akimotoite (MgSiO3) (space group R-3) by vdW-DF-cx → a-axis length 4.761 Å, c 13.616 Å; vs experiment: a = 4.728, c = 13.559 Å (ilmenite type)
cadmium(II) telluride (CdTe) by HSEsol → a-axis length 6.477 Å; vs experiment: a = 6.477 Å (cubic)
zero-dimensional perovskite tetracesium lead hexabromide (space group R$\bar{3}$c, no. 167) by revPBE+D3 (remark: the highest polar mode's) → TO phonon frequency at Γ 102 cm⁻¹
Mo2S3 (space group P21/m) by r²SCAN → a-axis length 6.138 Å, unit-cell edge length b 3.208 Å, c 8.693 Å, β angle 102.66 deg
Al$_{3}$H$_{6}$KO$_{14}$S$_{2}$ (space group R$\bar{3}$m, no. 166) by optB86b-vdW → a-axis length 7.020 Å, c 17.118 Å; vs experiment: a = 6.982, c = 17.32 Å (alunite)
orthorhombic strontium metaplumbate by r²SCAN → average volume per atom 15 Å³ per atom; vs experiment: volume 14.54 Å³/atom (diffraction)
CoS2 (space group Pa-3) by LDA → Co spin magnetic moment m$_{s}$ 0.00 μ_B; vs experiment: ordered moment 0.882 μB (pyrite type, single crystal, for Co, 20 K, unpolarised neutron diffraction)
CsO$_{6}$ScSe$_{2}$ (space group Pnma, no. 62), on the r2SCAN structure by r2SCAN with its own U and V → computed E$_{gap}$ 5.1 eV; vs experiment: optical gap 5.2 eV (298 K, UV-vis diffuse reflectance)
BaSn$_{5}$ (space group P6/mmm, no. 191) by RPBE → average volume per atom 32 Å³ per atom
cyanospinel potassium cadmium cyanide by rVV10 → elastic constant C$_{33}$ 22.8 GPa, elastic constant C$_{44}$ 1.7 GPa, elastic constant C$_{66}$ 1.7 GPa
KO$_{6}$Te$_{2}$Y (space group Pnma, no. 62), on the r2SCAN structure by HISS → computed direct gap E$_{g}$^dir 4.70 eV
orthorhombic silicon(IV) sulfide by LDA → computed E$_{gap}$ 2.5 eV
lanthanum oxide bromide (LaOBr) (space group P4/nmm, no. 129) by BEEF-vdW → a-axis length 4.116 Å, c 8.687 Å; vs experiment: a = 4.159, c = 7.392 Å (diffraction)
EuKPSe$_{4}$ (space group P2$_{1}$/m, no. 11), on the r2SCAN+rVV10 structure by r2SCAN0 → computed direct gap E$_{g}$^dir 2.59 eV; vs experiment: band gap 1.88 eV
ErPt$_{2}$ (space group Fd$\bar{3}$m, no. 227) by r2SCAN+D4 → a-axis length 7.580 Å; vs experiment: a = 7.575 Å (diffraction)
cotunnite-type SrH2 (space group Pnma) by r2SCAN+rVV10 → cohesion energy 2.89 eV per atom; vs experiment: cohesive energy 2.69 eV per atom
As$_{2}$LiSn$_{2}$ (space group R$\bar{3}$m, no. 166) by vdW-DF-cx → average volume per atom 23 Å³ per atom
lithium iodate (LiIO$_{3}$) (space group P6$_{3}$, no. 173) by BLYP (remark: of the electrons alone, at long wavelengths) → refr. index 1.84, birefringence magnitude 0.151; vs experiment: refractive index 1.883 (hexagonal, at 633 nm), size of the birefringence 0.1406 (α, single crystal, at 1060 nm)
BiTaO4 (space group Pnna), on the r2SCAN structure by QSGW with the vertex → computed E$_{gap}$ 5.5 eV; vs experiment: BiTaO4 (P-1): band gap 2.77 eV (powder, UV-visible diffuse reflectance)
PtTe (space group R$\bar{3}$m, no. 166) by r²SCAN → longitudinal elastic wave velocity 2.77 km/s, transverse elastic wave velocity 1.47 km/s, T$_{D}$ 164 K
hcp terbium metal (space group P6$_{3}$/mmc, no. 194) by revPBE+D3 → elastic constant C$_{33}$ 86.5 GPa, elastic constant C$_{44}$ 22.8 GPa, elastic constant C$_{66}$ 25.9 GPa; vs experiment: C33 73.3 GPa (295 K, measured values compiled by Hearmon), C44 21.8 GPa (single crystal)
delafossite copper(I) aluminate (space group R$\bar{3}$m, no. 166) by PBE0 → average volume per atom 10 Å³ per atom; vs experiment: volume 10.04 Å³/atom (diffraction)
A15 AuNb$_{3}$ by r2SCANh → a-axis length 5.214 Å; vs experiment: a = 5.203 Å (A15, arc-melted, annealed in vacuum 1 week at 1400 C)
MoO$_{7}$SeZn$_{2}$ (space group P2$_{1}$, no. 4) by r2SCAN+D4 → average volume per atom 14 Å³ per atom; vs experiment: volume 13.87 Å³/atom (293 K, diffraction)